Computed values

| crystal | space group | theory | result | expt. |
|---|---|---|---|---|
| NiRe2O8·4H2O | P-1, triclinic | r2SCAN+U+rVV10 | bandgap pressure coefficient αP -188 meV/GPa; calculated band-gap deformation potential dE_g/d ln V 3.70 eV; calculated direct band gap deformation potential ∂Eg,dir/∂ln V 3.48 eV; log-log slope of magnetic moment versus volume -0.02; hydrostatic bulk modulus 19.7 GPa | - |
| InRhF6 | R-3 | r2SCAN meta-GGA | bandgap pressure coefficient αP 72.2 meV/GPa; calculated band-gap deformation potential dE_g/d ln V -2.69 eV; calculated direct band gap deformation potential ∂Eg,dir/∂ln V -2.69 eV; hydrostatic bulk modulus 37.3 GPa | - |
| LiSc(BH4)4 | Ccc2, orthorhombic | r2SCAN meta-GGA | bandgap pressure coefficient αP -132 meV/GPa; calculated band-gap deformation potential dE_g/d ln V 1.45 eV; calculated direct band gap deformation potential ∂Eg,dir/∂ln V 1.43 eV; hydrostatic bulk modulus 11.0 GPa | - |
| BiInO3 | C2/c, monoclinic | r2SCAN meta-GGA | bandgap pressure coefficient αP -31.9 meV/GPa; calculated band-gap deformation potential dE_g/d ln V 2.64 eV; calculated direct band gap deformation potential ∂Eg,dir/∂ln V 2.77 eV; hydrostatic bulk modulus 82.5 GPa | - |
| MoTeS | R3m, rhombohedral | r2SCAN+rVV10 | bandgap pressure coefficient αP -66.3 meV/GPa; calculated band-gap deformation potential dE_g/d ln V 2.75 eV; calculated direct band gap deformation potential ∂Eg,dir/∂ln V -0.73 eV; hydrostatic bulk modulus 41.4 GPa | - |
| Ba2OSe | Cmc21 | r2SCAN+rVV10 | bandgap pressure coefficient αP -7.8 meV/GPa; calculated band-gap deformation potential dE_g/d ln V 0.30 eV; hydrostatic bulk modulus 38.3 GPa | - |
| SrZrO3 | P4/mbm | r2SCAN meta-GGA | bandgap pressure coefficient αP 12.4 meV/GPa; calculated band-gap deformation potential dE_g/d ln V -1.92 eV; calculated direct band gap deformation potential ∂Eg,dir/∂ln V -0.25 eV; hydrostatic bulk modulus 155 GPa | SrZrO3 (Pnma): bulk modulus 157 GPa (powder, quoted from McKnight et al. and Knight and Bull) |
| MnTaNbO6 | P21212, orthorhombic | r2SCAN+U | bandgap pressure coefficient αP -39.3 meV/GPa; calculated band-gap deformation potential dE_g/d ln V 5.84 eV; calculated direct band gap deformation potential ∂Eg,dir/∂ln V 6.02 eV; log-log slope of magnetic moment versus volume 0.12; hydrostatic bulk modulus 149 GPa | - |
| Co3OF5 | P-1, triclinic | r2SCAN+U | bandgap pressure coefficient αP -27.2 meV/GPa; calculated band-gap deformation potential dE_g/d ln V 3.28 eV; calculated direct band gap deformation potential ∂Eg,dir/∂ln V 3.55 eV; log-log slope of magnetic moment versus volume 0.18; hydrostatic bulk modulus 121 GPa | - |
| C18H14Cl4N2O6 | P-1, triclinic | r2SCAN+rVV10 | bandgap pressure coefficient αP 0.6 meV/GPa; calculated band-gap deformation potential dE_g/d ln V -0.01 eV; calculated direct band gap deformation potential ∂Eg,dir/∂ln V 0.32 eV; hydrostatic bulk modulus 14.6 GPa | - |
| Zn2OSe | I-42d, tetragonal | r2SCAN meta-GGA | bandgap pressure coefficient αP 36.8 meV/GPa; calculated band-gap deformation potential dE_g/d ln V -3.61 eV; calculated direct band gap deformation potential ∂Eg,dir/∂ln V -3.63 eV; hydrostatic bulk modulus 98.2 GPa | - |
| α-Sr3(PO4)2 | - | r2SCAN meta-GGA | bandgap pressure coefficient αP 73.4 meV/GPa; calculated band-gap deformation potential dE_g/d ln V -7.06 eV; hydrostatic bulk modulus 96.2 GPa | bulk modulus 89.5 GPa (powder, room-temperature synchrotron XRD in multianvil press to 20 GPa) |
| AgPdCrO4 | Imma | r2SCAN+U | bandgap pressure coefficient αP -1.7 meV/GPa; calculated band-gap deformation potential dE_g/d ln V 0.28 eV; calculated direct band gap deformation potential ∂Eg,dir/∂ln V 0.40 eV; log-log slope of magnetic moment versus volume 0.31; hydrostatic bulk modulus 162 GPa | - |
| AgScP2O7 | C2, monoclinic | r2SCAN meta-GGA | bandgap pressure coefficient αP 12.6 meV/GPa; calculated band-gap deformation potential dE_g/d ln V -1.65 eV; calculated direct band gap deformation potential ∂Eg,dir/∂ln V -2.16 eV; hydrostatic bulk modulus 131 GPa | - |
| KNaMoO2F4 | P4/nmm, tetragonal | r2SCAN meta-GGA | bandgap pressure coefficient αP -6.9 meV/GPa; calculated band-gap deformation potential dE_g/d ln V 0.23 eV; calculated direct band gap deformation potential ∂Eg,dir/∂ln V 0.21 eV; hydrostatic bulk modulus 32.8 GPa | - |
| C3H5Cl3MnN2 | C2/c | r2SCAN+rVV10 | bandgap pressure coefficient αP -77.4 meV/GPa; calculated band-gap deformation potential dE_g/d ln V 1.38 eV; calculated direct band gap deformation potential ∂Eg,dir/∂ln V 1.28 eV; log-log slope of magnetic moment versus volume 0.03; hydrostatic bulk modulus 17.9 GPa | - |
| Y3Mg2VS8 | R-3m, rhombohedral | r2SCAN meta-GGA | bandgap pressure coefficient αP -20.1 meV/GPa; calculated band-gap deformation potential dE_g/d ln V 1.38 eV; calculated direct band gap deformation potential ∂Eg,dir/∂ln V 1.02 eV; log-log slope of magnetic moment versus volume 0.21; hydrostatic bulk modulus 68.6 GPa | - |
| MgNi2AsO6 | P1, triclinic | r2SCAN+U | bandgap pressure coefficient αP 2.1 meV/GPa; calculated band-gap deformation potential dE_g/d ln V -0.40 eV; calculated direct band gap deformation potential ∂Eg,dir/∂ln V -0.63 eV; log-log slope of magnetic moment versus volume 0.48; hydrostatic bulk modulus 187 GPa | - |
| CaRhF6 | R-3, rhombohedral | r2SCAN meta-GGA | bandgap pressure coefficient αP -29.1 meV/GPa; calculated band-gap deformation potential dE_g/d ln V 0.38 eV; calculated direct band gap deformation potential ∂Eg,dir/∂ln V 0.34 eV; log-log slope of magnetic moment versus volume 0.01; hydrostatic bulk modulus 13.1 GPa | - |
| C9H10Br2O | P-1, triclinic | r2SCAN+rVV10 | bandgap pressure coefficient αP -14.8 meV/GPa; calculated band-gap deformation potential dE_g/d ln V 0.19 eV; calculated direct band gap deformation potential ∂Eg,dir/∂ln V -0.01 eV; hydrostatic bulk modulus 12.8 GPa | - |
| C12H17OP | P21, monoclinic | r2SCAN+rVV10 | bandgap pressure coefficient αP -79.0 meV/GPa; calculated band-gap deformation potential dE_g/d ln V 0.94 eV; calculated direct band gap deformation potential ∂Eg,dir/∂ln V 0.72 eV; hydrostatic bulk modulus 11.9 GPa | - |
| BaTaSbS6 | P312 | r2SCAN+rVV10 | bandgap pressure coefficient αP -21.2 meV/GPa; calculated band-gap deformation potential dE_g/d ln V 0.83 eV; calculated direct band gap deformation potential ∂Eg,dir/∂ln V 0.07 eV; hydrostatic bulk modulus 39.0 GPa | - |
| double perovskite NaGdMgWO6 | - | r2SCAN meta-GGA | bandgap pressure coefficient αP 10.5 meV/GPa; calculated band-gap deformation potential dE_g/d ln V -1.45 eV; calculated direct band gap deformation potential ∂Eg,dir/∂ln V -1.58 eV; log-log slope of magnetic moment versus volume 0.01; hydrostatic bulk modulus 139 GPa | - |
| YP3O9 | Cc, monoclinic | r2SCAN meta-GGA | bandgap pressure coefficient αP 47.4 meV/GPa; calculated band-gap deformation potential dE_g/d ln V -1.59 eV; calculated direct band gap deformation potential ∂Eg,dir/∂ln V -2.26 eV; hydrostatic bulk modulus 33.6 GPa | - |
| K2VF5 | Immm | r2SCAN+U | bandgap pressure coefficient αP 0.1 meV/GPa; calculated band-gap deformation potential dE_g/d ln V 0.00 eV; calculated direct band gap deformation potential ∂Eg,dir/∂ln V -0.04 eV; log-log slope of magnetic moment versus volume 0.03; hydrostatic bulk modulus 37.5 GPa | - |
| Tl2VBr2Cl4 | C2/m, monoclinic | r2SCAN+U+rVV10 | bandgap pressure coefficient αP -88.3 meV/GPa; calculated band-gap deformation potential dE_g/d ln V 1.98 eV; calculated direct band gap deformation potential ∂Eg,dir/∂ln V 1.28 eV; log-log slope of magnetic moment versus volume 0.02; hydrostatic bulk modulus 22.5 GPa | - |
| C2H8AsNO3 | P21 | r2SCAN+rVV10 | bandgap pressure coefficient αP -2.1 meV/GPa; calculated band-gap deformation potential dE_g/d ln V 0.04 eV; calculated direct band gap deformation potential ∂Eg,dir/∂ln V 0.04 eV; hydrostatic bulk modulus 19.1 GPa | - |
| La2H4Se | R-3m, rhombohedral | r2SCAN meta-GGA | bandgap pressure coefficient αP 2.2 meV/GPa; calculated band-gap deformation potential dE_g/d ln V -0.16 eV; calculated direct band gap deformation potential ∂Eg,dir/∂ln V -0.16 eV; hydrostatic bulk modulus 71.3 GPa | - |
| In2Te3 | I41md | r2SCAN+rVV10 | bandgap pressure coefficient αP -180 meV/GPa; calculated band-gap deformation potential dE_g/d ln V 2.63 eV; hydrostatic bulk modulus 14.6 GPa | - |
| TlBiO2 | C2/c, monoclinic | r2SCAN+rVV10 | bandgap pressure coefficient αP -231 meV/GPa; calculated band-gap deformation potential dE_g/d ln V 4.81 eV; calculated direct band gap deformation potential ∂Eg,dir/∂ln V 5.08 eV; hydrostatic bulk modulus 20.8 GPa | - |
| SrLaAuSe2S | Cmcm, orthorhombic | r2SCAN+rVV10 | bandgap pressure coefficient αP 15.0 meV/GPa; calculated band-gap deformation potential dE_g/d ln V -0.82 eV; calculated direct band gap deformation potential ∂Eg,dir/∂ln V -0.82 eV; hydrostatic bulk modulus 54.8 GPa | - |
| KTi2F7 | P2/m, monoclinic | r2SCAN+U | bandgap pressure coefficient αP -20.9 meV/GPa; calculated band-gap deformation potential dE_g/d ln V 1.70 eV; calculated direct band gap deformation potential ∂Eg,dir/∂ln V 1.87 eV; log-log slope of magnetic moment versus volume 0.08; hydrostatic bulk modulus 81.6 GPa | - |